We ran r2SCAN on the (010) surface of Ca2Cu (Pnma) (8.3 Å film) (remark: doubtful: it includes the strain energy of another functional's geometry) and found that its surface formation energy is 0.69 J/m^2.
When MgSnGe4O6 (Pmm2) is calculated with r2SCAN, the m_h* (harmonic average over directions) is 0.811 m_e.
We ran PBE on In substituting for Si (site 1 of 2) in HfZrSi2O8 (I-4) (1 in 4) and found that its lattice constant a is 4.896 Å, its c lattice constant is 10.61 Å, its mean dopant–neighbour distance over the 4 closest atoms is 2.033 Å and its relative change in mean atomic volume is 6.260 %.
When the (001) face of thenardite (disodium sulfate) (slab thickness = 12.3 Å) is calculated with PBEsol, the mean nearest-neighbor separation is 1.729 Å, the film thickness (nucleus to nucleus) is 10.97 Å and the shortest interatomic distance is 1.484 Å.
We ran PBEsol on the (110) surface of ZnTe (F-43m) (6.6 Å film) and found that its ionization energy is 5.31 eV. Experiment gives the (110) surface of ZnTe (F-43m) an ionisation energy of 5.76 eV ((110) face).
We ran PBE on TaNbC2 (R-3m) and found that its lattice constant a is 3.166 Å and its c lattice constant is 15.51 Å.
When Al2Ni (C2/c) is calculated with PBE, the V/N is 13.5 Å^3/atom.
When the (110) surface of δ-TiH2 (Fm-3m) (10.9 Å film) is calculated with PET-MAD-S 1.6 (machine-learned potential), the surface formation energy is 1.55 J/m^2.
We ran r2SCAN+D3(BJ) on a two-dimensional structure of Ge2CO2 (I-4m2) (5L) and found that its ionization energy is 7.87 eV.
When a neutral missing Ga atom (site 2 of 5) in InGa5N6 (P1) (24-site supercell) is calculated with r2SCAN, the net μ_spin per cell is 3.002 μB and the largest local spin magnetic moment μ_spin is 0.555 μB.
When the (11-20) face of alpha-titanium (P63/mmc) (slab thickness = 8.8 Å) is calculated with PBE, the work function φ is 3.21 eV. Experiment gives Ti (hcp, P63/mmc) a work function of 4.17 eV (298.15 K).
When Ta2WS6 (Cm) is calculated with PBE+D3(BJ), the lattice constant a is 5.641 Å, the b-axis length is 9.772 Å, the c lattice constant is 6.216 Å, the ρ_calc is 7.507 g cm⁻³, the mean nearest-neighbor separation is 2.428 Å and the cell angle beta (conventional cell) is 107.6 degrees.
When a two-dimensional structure of Sn3SSe5 (R3) (thickness 1 layer) is calculated with HSE06@PBE (remark: doubtful), the ionization energy is 6.47 eV.
We ran PBEsol on the (010) face of TaWMo (Fmm2) (slab thickness = 6.8 Å) and found that its mean nearest-neighbor separation is 2.708 Å, its film thickness (nucleus to nucleus) is 4.636 Å and its shortest interatomic distance is 2.677 Å.
We ran TPSS on Pb2SeTe (R-3m) and found that its theoretical largest gap near E_F is 0.541 eV and its theoretical gap between the highest occupied and lowest unoccupied levels is 0.541 eV. Experiment gives PbSe0.5Te0.5 (alloy, Fm-3m) a band gap of 0.3 eV (300 K, optical gap).
When WVS2Se2 (P-6m2) is calculated with PBE+D3(BJ), the near-E_F spin polarization is -25.78 % and the largest local spin magnetic moment μ_spin is 0.657 μB.
When CsKB6H6 (F-43m) is calculated with r2SCAN0 (remark: doubtful: it includes the strain energy of another functional's geometry), the excess enthalpy over a mechanical mixture of Fm-3m KB3H3 and Fm-3m CsB3H3 is 10.77 meV per atom.
We ran RPBE on InAlO3 (R32) and found that its V/N is 11.3 Å^3/atom.
We ran r2SCAN on a Mn-on-Fe substitution in epsilon-iron monosilicide (P213) (x_Mn = 12.5%) (remark: doubtful: the cells may be in different spin or electronic states, so their differences needn't come from the stated change) and found that its lattice constant a is 4.455 Å, its mean dopant–neighbour distance over the 13 closest atoms is 2.559 Å and its relative change in mean atomic volume is 3.466 %.
We ran PET-OMat-S (machine-learned potential) on Ti4Ni3PtSi4 (P-43m) and found that its enthalpy of formation is -0.79 eV atom⁻¹.
When Ga4Al2Sb2PN3 (Pm) is calculated with PBEsol, the V/N is 18.2 Å^3/atom.
When a sheet of HfPt2S6 (C2/m) (2 layers) is calculated with r2SCAN+rVV10, the ionization energy is 6.12 eV.
We ran PBEsol on the (110) surface of zircon-type LuVO4 (I41/amd) (7.4 Å film) and found that its theoretical lowest direct band-gap energy E_dir is 2.619 eV. Measurements on bulk LuVO4 (I41/amd) find a band gap of 3.79 eV (normal-incidence reflectance maximum).
When a neutral missing O atom (next to 2 Ti) in lead(II) titanate (P4mm) (30-site supercell) is calculated with LDA, the avg. 1NN radial relaxation around the defect (+ outward, − inward) is 0.117 Å and the largest displacement of a host atom is 0.134 Å.
We ran PBE on the (001) surface of MnP-type NiSi (Pnma) (5.5 Å film) and found that its average DOS within approximately ±0.2 eV of the Fermi level is 0.597 states/eV per atom.
When a P-on-C substitution in Zr4Al2CN (P-3m1) (substituted fraction x = 1/4) is calculated with LAK, the average DOS within approximately ±0.4 eV of the Fermi level is 0.356 states/eV per atom.
When α-cobalt metal (P63/mmc) is calculated with RPBE (remark: doubtful), the average Fermi velocity is 3.734 10⁵ m/s.
We ran r2SCAN on the (100) face of InAl2Sb3 (I-4m2) (slab thickness = 11.1 Å) and found that its surface formation energy is 0.57 J/m^2.
When the (11-20) surface of sudburyite (PdSb) (P63/mmc) (6.1 Å film) is calculated with LDA, the mean nearest-neighbor separation is 2.631 Å, the film thickness (nucleus to nucleus) is 4.043 Å and the shortest interatomic distance is 2.592 Å.
We ran PW91 on the (11-20) surface of Ga2NP (P3m1) (3.6 Å film) and found that its ionization energy is 5.39 eV.
We ran revTPSS on a (010)-oriented film of ordered Hf0.5Zr0.5O2 (~7 Å thick ({100} of the parent tetragonal lattice)) and found that its theoretical band gap E_g is 3.66 eV.
When a S-on-N substitution (next to 3 Sn and 1 Zn) in zinc tin nitride (R3m) (substituted fraction x = 1/14) is calculated with SevenNet-0 (machine-learned potential), the substitution energy is 0.08 eV.